{"formula": "N (nitrogen)", "sg": "Cmcm", "case": "at 4.5 GPa", "xc": "B1WC", "calculated E_gap [eV]": 8.19, "experimental value": "N2 (Pa-3): optical gap 8.5 eV (film, 6 K, VUV absorption)"}
{"formula": "ZnSc2GeN4", "sg": "I-42m", "case": "on the lattice of ZnGa2GeN4", "xc": "M11", "calculated E_gap [eV]": 8.88}
{"formula": "RbAgC2", "sg": "P4_2/mmc", "xc": "LDA", "formation energy per atom [eV/atom]": 0.50}
{"formula": "K2Ta2Se3S", "sg": "P3m1", "xc": "r2SCAN", "calculated direct band gap [eV]": 1.095}
{"formula": "HgCd3S3Te", "sg": "R3m", "xc": "r2SCAN", "formation energy per atom [eV/atom]": -0.59}
{"formula": "Co4Ni5Pt", "sg": "Amm2", "xc": "r2SCAN", "atomic volume [Å^3/atom]": 11.2}
{"formula": "Na2SiSe3", "sg": "Cmc21", "xc": "HSE06", "conduction-band effective mass [m_e]": 0.30}
{"formula": "Mo2Ru3", "sg": "P3m1", "case": "+1.5% uniaxial strain along [0001], other dimensions held", "xc": "PET-OMAD-S (machine-learned potential)", "elastic strain energy [meV/atom]": 4.726, "longitudinal stress in uniaxial tension (+) or compression (−) [GPa]": 7.043}
{"formula": "Pb3S2Te", "sg": "P-3m1", "case": "P3m1 order with 33% unlike pairs", "xc": "r2SCAN", "atomic volume [Å^3/atom]": 29.2}
{"formula": "LiNiI4", "sg": "P2/m", "xc": "r2SCAN", "remark": "doubtful: it includes the strain energy of another functional's geometry", "formation energy per atom [eV/atom]": -0.69}
{"formula": "MnFe8Co2Ni", "sg": "Pmm2", "case": "on the lattice of MnFe8Pt2Ni", "xc": "PBEsol", "remark": "doubtful", "net magnetic moment μ [μ_B/atom]": 1.56}
{"formula": "TaAg", "sg": "P4/mmm", "xc": "SevenNet-l3i5 (machine-learned potential)", "second-order elastic constant C44 [GPa]": 76.35, "VRH Poisson's ratio": 0.379, "longitudinal wave speed cL in a polycrystal [km s⁻¹]": 4.046, "polycrystalline shear wave velocity [km s⁻¹]": 1.787, "Debye temperature from elastic wave velocities [K]": 230.8}
{"formula": "Hf3Ta3In2", "sg": "I4mm", "xc": "HSE06", "atomic volume [Å^3/atom]": 20.4}
{"formula": "W2Mo2CrN5", "sg": "P3m1", "case": "at 15 GPa", "xc": "PBEsol+DMFT", "largest long-lived d-shell local moment in the paramagnetic state [μB]": 1.310, "maximum equal-time d-shell moment [μB]": 2.321, "quasi-particle mass in units of the bare band mass": 1.505}
{"formula": "AuCuIn2Bi4", "sg": "P3m1", "case": "-0.5% biaxial strain in the (0001) plane", "xc": "r2SCAN", "atomic volume [Å^3/atom]": 27.4}
{"formula": "CCl2F3I", "sg": "Cmce", "case": "+2.4% uniaxial strain along [001], other dimensions held", "xc": "r²SCAN+D3(BJ)", "hole effective mass mh* harmonically averaged over directions [m_e]": 1.427, "elastic strain energy [meV/atom]": 0.506, "longitudinal stress in uniaxial tension (+) or compression (−) [GPa]": 0.315}
{"formula": "Ca3La6BC2Ge3", "sg": "C2/m", "xc": "r2SCAN", "D(E) averaged from about 0.4 eV below to about 0.4 eV above EF [states/eV per atom]": 0.422}
{"formula": "AlCrNi2C", "sg": "P4/mmm", "xc": "PBEsol", "D(E) averaged from about 0.2 eV below to about 0.2 eV above EF [states/eV per atom]": 0.677, "spin polarisation in the vicinity of the Fermi level [%]": -35.88, "Hill shear modulus [GPa]": 107.8, "polycrystalline Young's modulus (Hill) [GPa]": 278.4, "second-order elastic constant C11 [GPa]": 397.8, "second-order elastic constant C12 [GPa]": 110.1}
{"formula": "CsKVF2Br4", "sg": "I-4m2", "xc": "HSE06", "hole effective mass mh* harmonically averaged over directions [m_e]": 1.318, "highest spin magnetic moment among all atomic sites [μB]": 1.005}
{"formula": "Cd4Zn4Se7Te", "sg": "P3m1", "xc": "MACE-MPA-0+D3(BJ) (machine-learned potential)", "Hill shear modulus [GPa]": 15.04, "polycrystalline Young's modulus (Hill) [GPa]": 41.10, "second-order elastic constant C11 [GPa]": 70.91, "second-order elastic constant C12 [GPa]": 41.50, "second-order elastic constant C13 [GPa]": 35.19, "second-order elastic constant C33 [GPa]": 99.85}
{"formula": "Co2RhAl", "sg": "P4/mmm", "xc": "HSE06", "atomic volume [Å^3/atom]": 13.0}
{"formula": "GeSb4Se7", "sg": "P-3m1", "xc": "vdW-DF3-opt2", "atomic volume [Å^3/atom]": 26.0}
{"formula": "Sr2Pt6Si", "sg": "C2/m", "xc": "HSE06", "calculated E_gap [eV]": 0.00}
{"formula": "BaAl2Sn2O8", "sg": "P-3", "xc": "PBEsol", "second-order elastic constant C33 [GPa]": 101.0, "second-order elastic constant C44 [GPa]": 17.54, "VRH Poisson's ratio": 0.368, "longitudinal wave speed cL in a polycrystal [km s⁻¹]": 5.018, "polycrystalline shear wave velocity [km s⁻¹]": 2.292, "Debye temperature from elastic wave velocities [K]": 297.7}